First-principles data

When a neutral iron-on-molybdenum antisite in Mo₂FeKO₈ in #147 (supercell of 36 atoms) is calculated with r2SCAN+rVV10, the computed widest gap in the density of states around E_F is 1.270 eV and the computed highest occupied to lowest unoccupied eigenvalue gap is 1.270 eV.

When tellurium-site bismuth (site 4 of 4) in ReMo₂NbTe₈ in #25 (substituted fraction x = 1/32) is calculated with DFT-HSE06, the computed widest gap in the density of states around E_F is 0.670 eV and the computed highest occupied to lowest unoccupied eigenvalue gap is 0.000 eV.

When Y2Ni2O7 in Fd-3m is calculated with BLYP, the computed widest gap in the density of states around E_F is 0.475 eV and the computed highest occupied to lowest unoccupied eigenvalue gap is 0.475 eV.

We ran RS-DDH on Rb2Ti6O13 in C2/m and found that its computed widest gap in the density of states around E_F is 4.768 eV and its computed highest occupied to lowest unoccupied eigenvalue gap is 4.768 eV.

As measured, undoped EuRbAsS3 (P21/c) has a band gap of 2.0 eV. When a neutral rubidium self-interstitial in EuRbAsS₃ in #14 (supercell of 24 atoms) is calculated with DFT-r2SCAN, the computed widest gap in the density of states around E_F is 0.877 eV and the computed highest occupied to lowest unoccupied eigenvalue gap is 0.046 eV.

We ran DFT-PBEsol on Cs6OTe2 in Fm-3m and found that its computed widest gap in the density of states around E_F is 1.714 eV and its computed highest occupied to lowest unoccupied eigenvalue gap is 1.714 eV.

We ran DFT-HSE06 on Se substituting for P (site 3 of 3) in In6GaP7 in R3 (1 in 14) and found that its computed widest gap in the density of states around E_F is 1.283 eV and its computed highest occupied to lowest unoccupied eigenvalue gap is 0.000 eV.

We ran DFT-HSE06 on bismuth-site selenium in Bi₂Ca₄O in #139 (substituted fraction x = 1/10) and found that its computed widest gap in the density of states around E_F is 1.570 eV and its computed highest occupied to lowest unoccupied eigenvalue gap is 0.000 eV.

We ran DFT-HSE06 on titanium-site nickel in half-Heusler PtTiGe in #216 (substituted fraction x = 1/8) (remark: doubtful) and found that its computed widest gap in the density of states around E_F is 0.392 eV.

In experiments on undoped Ga2Se3 (β, Cc), the band gap is 1.98 eV (300 K, indirect, optical absorption). We ran DFT-PBEsol on Rh substituting for Ga (site 1 of 2) in beta-Ga2Se3 in Cc (8.33% Rh) and found that its computed widest gap in the density of states around E_F is 0.278 eV and its computed highest occupied to lowest unoccupied eigenvalue gap is 0.000 eV.

When Ir substituting for Bi in rhombohedral BiAlO3 in R3c (12.5% Ir) is calculated with HSE12, the computed widest gap in the density of states around E_F is 4.077 eV and the computed highest occupied to lowest unoccupied eigenvalue gap is 4.077 eV.

We ran B3PW91 on I substituting for Br in Rb2SeBr4 in I4/mmm (1 in 16) and found that its computed widest gap in the density of states around E_F is 3.304 eV and its computed highest occupied to lowest unoccupied eigenvalue gap is 3.304 eV.

When the neutral tellurium vacancy (site 1 of 3) in a sheet of PtHf₂Se₃Te₃ (supercell of 27 atoms) is calculated with HISS+SOC, the computed widest gap in the density of states around E_F is 1.101 eV and the computed highest occupied to lowest unoccupied eigenvalue gap is 1.101 eV.

Experimentally, undoped H6PNO4 (I-42d) has an optical gap of 6.8 eV (approximate one-photon absorption edge). We ran PBE0 on nitrogen-site silicon in H₆PNO₄ in #122 (substituted fraction x = 1/4) (remark: doubtful: the run may have ended in a false, metastable or unconverged electronic or spin state) and found that its computed widest gap in the density of states around E_F is 6.180 eV and its computed highest occupied to lowest unoccupied eigenvalue gap is 0.000 eV.

As measured, undoped ZnTe (F-43m) has a band gap of 2.3 eV (300 K). We ran DFT (LDA) on zinc-site palladium in ZnTe in #216 (substituted fraction x = 1/16) (remark: doubtful: the moment doesn't fit the electron count, so bands are partly filled on this k-mesh) and found that its computed widest gap in the density of states around E_F is 0.668 eV and its computed highest occupied to lowest unoccupied eigenvalue gap is 0.000 eV.

We ran DFT-HSE06 on the neutral carbon vacancy in MnCO₃ in #13 (supercell of 40 atoms) (remark: not the ground state) and found that its computed widest gap in the density of states around E_F is 1.111 eV, its computed highest occupied to lowest unoccupied eigenvalue gap is 0.175 eV, its total spin moment m_s of the cell is 36 Bohr magnetons and its highest spin moment of any atom is 4.495 Bohr magnetons.

When radium-site barium in ZnRaPF in #129 (with 25% barium) is calculated with DFT-HSE06, the computed widest gap in the density of states around E_F is 1.144 eV and the computed highest occupied to lowest unoccupied eigenvalue gap is 1.144 eV.

We ran DFT-HSE06 on gallium-site cadmium (4-fold site) in Ga₂Ca₂O₅ in #46 (with 25% cadmium) (remark: doubtful: the run may have ended in a false, metastable or unconverged electronic or spin state) and found that its computed widest gap in the density of states around E_F is 3.133 eV and its computed highest occupied to lowest unoccupied eigenvalue gap is 0.000 eV.

When Na substituting for Mg in MgPd3O6 in Cmmm (1 in 4) is calculated with DFT-PBEsol (remark: doubtful: a missing or small moment may come from starting with too little spin, or none), the computed widest gap in the density of states around E_F is 0.460 eV.

When Sn substituting for Si in SiN2 in Pa-3 (1 in 16) is calculated with DFT-PBEsol, the computed widest gap in the density of states around E_F is 4.626 eV and the computed highest occupied to lowest unoccupied eigenvalue gap is 4.626 eV.

When Sn₂TlAgCl₆ in #1 is calculated with DFT-HSE06, the computed widest gap in the density of states around E_F is 3.371 eV and the computed highest occupied to lowest unoccupied eigenvalue gap is 3.371 eV.

We ran DFT-HSE06 on the neutral gold vacancy in AuSr₂Sb in #225 (supercell of 32 atoms) (remark: doubtful) and found that its computed widest gap in the density of states around E_F is 0.359 eV and its total spin moment m_s of the cell is 1 Bohr magnetons.

In the lab, Ag1.5Cu1.5PS4 (alloy, Pmn21) shows a band gap of 2.37 eV (diffuse reflectance). We ran PBE0 on Cu₃Ag₃P₂S₈ in #1 and found that its computed widest gap in the density of states around E_F is 3.104 eV and its computed highest occupied to lowest unoccupied eigenvalue gap is 3.104 eV.

As measured, undoped Ga2O3 (α, corundum, R-3c) has a band gap of 5.1 eV. We ran AM05 on oxygen-site hydrogen in α-Ga₂O₃ (substituted fraction x = 1/24) and found that its computed widest gap in the density of states around E_F is 2.976 eV and its computed highest occupied to lowest unoccupied eigenvalue gap is 0.000 eV.